| Formula | Space group | Functional | Remark | Result | experiment |
|---|---|---|---|---|---|
| trigonal SnZr3CGe3 | P3m1 | WC | - | D(E) averaged from about 0.2 eV below to about 0.2 eV above EF 0.528 states/eV per atom | - |
| cubic RhAsS | P213 | DFT-HSE06 | - | theoretical Eg 1.93 eV | RhAsS (phase not stated): band gap 1.2 eV |
| monoclinic Cs4Si2As3P | Cm | DFT-PBEsol | - | effective mass of electrons 0.56 mₑ | - |
| tetragonal ZnAl2Se4 | I-42m | PBEsol on HSE06 bands + SOC | - | orientation-averaged electron mobility at 300 K 429.6 cm²/(V s); basal-plane component of the electron mobility tensor at 300 K 468.3 cm²/(V s); μe along c at 300 K 352.3 cm²/(V s); hole mobility at 300 K averaged over x, y and z 55.56 cm²/(V s); μh,ab (300 K) 63.20 cm²/(V s); hole mobility along the c axis at 300 K 40.28 cm²/(V s) | - |
| tetragonal ZrAsP | P4/nmm | DFT-r2SCAN | - | ρλ along the c-axis 75.26 10⁻¹⁶ Ω m² | - |
| tetragonal Ti3WCN3 | P4/mmm | SevenNet-l3i5 (machine-learned potential) | - | bulk modulus B0 294 GPa | - |
| cubic LiTiPtTl | F-43m | MS-B86bl | - | ΔHf -0.51 eV/atom | - |
| SrRhNi | Imma | DFT-PBEsol | - | cell volume per atom 17.2 Å^3/atom | - |
| MgO | P63/m | DFT-PBEsol | - | cell volume per atom 14.3 Å^3/atom | MgO (Fm-3m): volume 9.44 Å³/atom (diffraction) |
| cubic LiTl2AlF6 | Fm-3m | DFT-HSE06 | - | cell volume per atom 14.0 Å^3/atom | - |
| hexagonal Ga2C | P63/mmc | PET-MAD-S 1.6 (machine-learned potential) | - | lowest zone-center optical phonon frequency (negative if imaginary) 68.01 cm^-1 | - |
| triclinic MgCd2S2Se | P1 | DFT-PBEsol | doubtful: it relaxed to a cell whose proportions differ from the given one's by over 8% | ΔHf -0.81 eV/atom | - |